Simulation summary

As measured, bulk AlH3 (R-3c) has an optical gap of 3.72 eV (powder, UV-vis diffuse reflectance absorption edge). The (112̄0) surface plane of alpha-AlH₃ (11.2 Å thick film) was studied in PBE0@PBE, where its computed bandgap energy equals 3.5 eV.

The (010) surface of Ga3PAs2 (space group Imm2) (11.8 Å film) was studied in HSE06@PBE, where its computed bandgap energy equals 1.6 eV.

Within HSE06@PBE, a nanosheet of O₄Sn₃Zn (space group Amm2) (2 ML) is found to have a computed bandgap energy of 2.0 eV.

In experiments on bulk PTa (I41md), the band gap is 0 eV (metallic, no gap). The (110) surface plane of PTa (space group I4₁md) (4.7 Å thick film) was studied in hybrid DFT (HSE06), where its computed bandgap energy equals 0.0 eV.

In experiments on bulk BiSbSe2Te (phase not stated), the band gap is 0.3 eV (single crystal, approximate, bulk gap of topological insulator). A sheet of BiSbSe2Te (space group R3m) (2 layers) was studied in r²SCAN+D3(BJ), where its computed bandgap energy equals 0.9 eV.

Within rev-vdW-DF2, the (112̄0) surface plane of F₄KY (space group R3̄m) (7.9 Å thick film) is found to have a computed bandgap energy of 6.1 eV.

Measurements on PtSe2 (layered 1T, P-3m1) find a band gap of 1.8 eV (monolayer, scanning tunneling spectroscopy). Within DFT (r2SCAN), a sheet of 1T-PtSe2 (space group P-3m1) (2 layers) is found to have a computed bandgap energy of 0.4 eV.

Within hybrid DFT (HSE06), C₂Cs₂Pd (space group P3̄m1) is found to have a computed bandgap energy of 2.6 eV.

Within DFT (PBEsol), the (112̄0) surface plane of Au₂MgPbSn₂ (space group R3m) (6.9 Å thick film) is found to have a computed bandgap energy of 0.0 eV.

The (101) surface of Li2PdH4 (space group I4/mmm) (11.0 Å film) was studied in hybrid DFT (HSE06), where its computed bandgap energy equals 2.8 eV.

AsPS₄Sb₄ (space group Cm) was studied in DFT (PBEsol), where its computed bandgap energy equals 0.0 eV.

Within DFT (LDA), ordered PtPdSe₃Te₀.₅S₀.₅ (space group P1) (remark: doubtful: the gap is so narrow that the bands may be crossed or inverted) is found to have a computed bandgap energy of 0.1 eV.

Within DFT (r2SCAN), the (010) surface of Fe3CoPdNi (space group Cm) (7.2 Å film) is found to have a computed bandgap energy of 0.0 eV.

BaSb2O6 (space group P-31m) was studied in GW (G0W0 from PBE), where its computed bandgap energy equals 4.7 eV.

Within r²SCAN+rVV10, Pd₅Sr (space group P6/mmm) is found to have a computed bandgap energy of 0.0 eV.

A nanosheet of GeTe was studied in PBE0@PBE, where its computed bandgap energy equals 1.9 eV.